Calculated properties

We ran DFT (r2SCAN) on As substituting for C in Y2CSe (P63/mmc) (1 in 8) and found that its cell parameter a is 3.810 angstrom, its lattice constant c is 13.29 angstrom, its average nearest-neighbor distance at the 6-coordinate dopant site is 2.737 angstrom and its relative variation of the volume per atom is 2.643 %. When Tl(In) in Mg6InSn (P4/mmm) (1 in every 8 substituted) is calculated with DFT (r2SCAN), the cell parameter a is 4.457 angstrom, the lattice constant c is 8.969 angstrom, the average nearest-neighbor distance at the 12-coordinate dopant site is 3.160 angstrom and the relative variation of the volume per atom is 0.036 %. When Ca substituting for Sc in K2ScRuO6 (Fm-3m) (1 in 4) is calculated with DFT (r2SCAN), the cell parameter a is 8.027 angstrom, the average nearest-neighbor distance at the 6-coordinate dopant site is 2.211 angstrom and the relative variation of the volume per atom is 2.854 %. When Mo2Ru3Si3Ge2 (P2/m) is calculated with DFT (r2SCAN), the cell parameter a is 6.751 angstrom, the unit-cell parameter b is 2.933 angstrom and the lattice constant c is 6.795 angstrom. When Co(Al) (4-fold site) in ordered MgIn0.5Al1.5O4 (C2/m) (1 in every 6 substituted) is calculated with DFT (r2SCAN), the cell parameter a is 10.12 angstrom, the unit-cell parameter b is 5.803 angstrom, the lattice constant c is 5.960 angstrom, the average nearest-neighbor distance at the 4-coordinate dopant site is 1.886 angstrom and the relative variation of the volume per atom is 1.134 %. When MnSnIn4S8 (R3m) is calculated with DFT (PBEsol) (remark: not the ground state), the cell parameter a is 7.748 angstrom and the lattice constant c is 17.61 angstrom. We ran DFT (r2SCAN) on Pt(Cu) in cuprite (Cu2O) (1 in every 16 substituted) and found that its cell parameter a is 4.266 angstrom, its average nearest-neighbor distance at the 2-coordinate dopant site is 2.033 angstrom and its relative variation of the volume per atom is 1.231 %. When HfPtPd2 (Cmcm) is calculated with DFT (r2SCAN), the cell parameter a is 5.613 angstrom, the unit-cell parameter b is 9.798 angstrom, the lattice constant c is 4.626 angstrom, the calculated density is 15.31 g/cc, the mean nearest-neighbour distance is 2.789 angstrom and the shortest nearest-neighbor distance is 2.782 angstrom. When Be(Ga) in B2 CoGa (Pm-3m) (1 in every 16 substituted) is calculated with DFT (r2SCAN), the cell parameter a is 2.830 angstrom, the average nearest-neighbor distance at the 8-coordinate dopant site is 2.418 angstrom and the relative variation of the volume per atom is -1.465 %. When Ga(Sn) in Au5Ag5Sn2 (C2/m) (1 in every 6 substituted) is calculated with DFT (r2SCAN), the cell parameter a is 12.79 angstrom, the unit-cell parameter b is 4.163 angstrom, the lattice constant c is 9.231 angstrom, the average nearest-neighbor distance at the 12-coordinate dopant site is 2.917 angstrom and the relative variation of the volume per atom is -1.067 %. We ran DFT (r2SCAN) on Mg substituting for Fe in LiLa2FeO6 (R-3) (1 in 4) (remark: not the ground state) and found that its cell parameter a is 5.535 angstrom, its lattice constant c is 12.94 angstrom, its average nearest-neighbor distance at the 6-coordinate dopant site is 1.991 angstrom and its relative variation of the volume per atom is 2.073 %. When tetragonal PbTiO3 (P4mm) is calculated with DFT (PBEsol), the cell parameter a is 3.860 angstrom and the lattice constant c is 4.265 angstrom. In the lab, it shows a = 3.904, c = 4.157 Å (295 K, experimental ambient value quoted from Joseph et al.). When Au substituting for Si in Nb3Si2 (P4/mbm) (1 in 12) is calculated with DFT (r2SCAN), the cell parameter a is 6.771 angstrom, the lattice constant c is 3.509 angstrom, the average nearest-neighbor distance at the 9-coordinate dopant site is 2.716 angstrom and the relative variation of the volume per atom is 1.284 %. We ran DFT (r2SCAN) on Ga substituting for Zn in ZnInSn (F-43m) (1 in 8) and found that its cell parameter a is 6.638 angstrom, its average nearest-neighbor distance at the 8-coordinate dopant site is 2.911 angstrom and its relative variation of the volume per atom is 1.088 %. When Br substituting for Se in MoSSe (Pnnm) (1 in 8) is calculated with r2SCAN+D3(BJ), the cell parameter a is 5.588 angstrom, the unit-cell parameter b is 12.76 angstrom, the lattice constant c is 3.239 angstrom, the average nearest-neighbor distance at the 3-coordinate dopant site is 2.654 angstrom and the relative variation of the volume per atom is 0.232 %. When In(Sr) in orthorhombic SrCuO2 (1 in every 8 substituted) is calculated with DFT (r2SCAN), the cell parameter a is 3.569 angstrom, the unit-cell parameter b is 15.95 angstrom, the lattice constant c is 3.951 angstrom, the average nearest-neighbor distance at the 7-coordinate dopant site is 2.436 angstrom and the relative variation of the volume per atom is -1.465 %. When kesterite-type Cu2ZnSnS4 is calculated with DFT (r2SCAN), the cell parameter a is 5.414 angstrom and the lattice constant c is 10.82 angstrom. In experiments on Cu2ZnSnS4 (I-4), a = 5.432 Å (powder, X-ray diffraction). When Hf4C2SbAs (P-6m2) is calculated with DFT (r2SCAN), the cell parameter a is 3.420 angstrom, the lattice constant c is 13.08 angstrom, the calculated density is 11.72 g/cc, the mean nearest-neighbour distance is 2.450 angstrom and the shortest nearest-neighbor distance is 2.310 angstrom. When Gd substituting for La in LaY5N6 (C2/m) (1 in 4) is calculated with DFT (PBEsol), the cell parameter a is 6.018 angstrom, the unit-cell parameter b is 10.43 angstrom, the lattice constant c is 6.014 angstrom, the average nearest-neighbor distance at the 6-coordinate dopant site is 2.458 angstrom and the relative variation of the volume per atom is -0.876 %. When P(C) in Sc3InC (R-3m) (1 in every 7 substituted) is calculated with DFT (r2SCAN), the cell parameter a is 6.493 angstrom, the lattice constant c is 7.952 angstrom, the average nearest-neighbor distance at the 6-coordinate dopant site is 2.463 angstrom and the relative variation of the volume per atom is 3.236 %. When Br(F) in PdZnF4 (I-4) (1 in every 16 substituted) is calculated with DFT (PBEsol) (remark: doubtful), the cell parameter a is 6.398 angstrom and the lattice constant c is 4.882 angstrom. We ran DFT (r2SCAN) on In substituting for Al in Zr3AlC2 MAX phase (P63/mmc) (1 in 6) and found that its cell parameter a is 3.340 angstrom, its lattice constant c is 20.01 angstrom, its average nearest-neighbor distance at the 12-coordinate dopant site is 3.228 angstrom and its relative variation of the volume per atom is 0.698 %. When Sr2PdZn5 (P21/m) is calculated with DFT (PBEsol), the cell parameter a is 4.473 angstrom, the unit-cell parameter b is 9.053 angstrom and the lattice constant c is 8.407 angstrom. When Ge substituting for As in BaMgAsH (P3m1) (1 in 9) is calculated with DFT (r2SCAN), the cell parameter a is 4.533 angstrom, the lattice constant c is 5.062 angstrom, the average nearest-neighbor distance at the 3-coordinate dopant site is 2.680 angstrom and the relative variation of the volume per atom is 0.074 %.